Computed values

| formula | symmetry | theory | result | expt. |
|---|---|---|---|---|
| TcZr₈(213̄1) surface | R3̄, No. 148 | r²SCAN | electron work function 3.51 eV | - |
| MgO₃Zn₂ | Imm2, No. 44 | r²SCAN | computed minimum direct energy gap 1.99 eV | MgO3Zn2 (alloy, P63mc): band gap = 3.99 eV (film, optical transmission) |
| CaYAlGe2 | Pnma | r²SCAN | r2SCAN resistivity of a square wire of width 8 nm at 300 K 58.8 μΩ cm | - |
| Mn₂O₇Sm₂ | Fd3̄m, No. 227 | r2SCAN+U | shear modulus of elasticity 112 GPa; Young's modulus E 282 GPa | - |
| ottemannite S₃Sn₂ | - | HSE06+D3 | atomic volume 22.3 Å3/atom | volume = 23.34 Å³/atom (diffraction) |
| Sc3Os4In | Im-3m | Meep, on r2SCAN | WGP extinction ratio at 365 nm 43.5 dB; transmission of the wire grid at 365 nm 62 % | - |
| ScBeSi | P63/mmc | r²SCAN | E_f -0.63 eV atom⁻¹ | - |
| InPd₂Ti₂ | P4/mbm, No. 127 | r²SCAN | atomic volume 16.9 Å3/atom | - |
| CaN₂Sn | Fd3̄m, No. 227 | r²SCAN | bulk modulus B 159 GPa | - |
| C₂La | Immm, No. 71 | r2SCAN, Reuss's bound at 300 K | B_R (300 K, r2SCAN) 93.9 GPa | C2La (tetragonal CaC2-type, I4/mmm): bulk modulus = 76.3 GPa (300 K, synchrotron powder XRD in diamond anvil cell) |
| LaMn₂NTe₂ | Imm2, No. 44 | r²SCAN | E_f -1.11 eV atom⁻¹ | - |
| BiNbOF6 | Aem2 | r2SCANh | computed minimum direct energy gap 4.64 eV; crystal density 5.10 g/cc | - |